- Ba1 S4 Sr3 in P4/mmm, tetragonal: DFT-HSE06 E_form -2.31 eV atom⁻¹
- K1 O3 Ta1 in Pm-3m, cubic, +2% [111] uniaxial strain, lateral dimensions fixed: DD-r²SCANH calculated direct gap Eg,dir 4.731 eV; vs measured: unstrained K1 O3 Ta1 (Pm-3m): smallest direct gap 4.35 eV (single crystal, spectroscopic ellipsometry)
- Nb3W3Mo3MnFe2 in Imm2: DFT-r2SCAN (remark: doubtful) density of states N(E) averaged over approximately EF ± 0.4 eV 0.632 states/eV per atom, spin polarization near EF 12.72 %, ω_max(Γ) of the simulation cell 262.9 cm^-1, maximum local spin moment 2.374 μ_B, formation energy referenced to the F-43m phases of NbWMoMn and NbWMoFe 0.919 meV atom⁻¹
- Sn1 Ti2 Zn1 in P4/mmm, tetragonal: PBEsol+DMFT maximum long-time d-shell magnetic moment in the paramagnetic phase 0.380 μ_B, largest unscreened (instantaneous) d-shell local moment 1.728 μ_B, quasiparticle mass enhancement 1.392
- Br5 Cl1 Cs2 Sn1 in I4mm, tetragonal: DFT-r2SCAN (remark: without LO-TO splitting) ω_max(Γ) 272 cm^-1
- Fe1 Ir3 Rh1 in Cm, monoclinic: DFT-HSE06 (remark: not the ground state) magnetic moment per atom 0.82 Bohr magnetons per atom
- Ba3 Mg2 S6 Sr1 in Cm, monoclinic: PET-OMat-S (machine-learned potential) bulk modulus 40 GPa
- Pt3 Zn1 in I4/mmm, tetragonal: DFT (LDA) calculated band gap 0.00 eV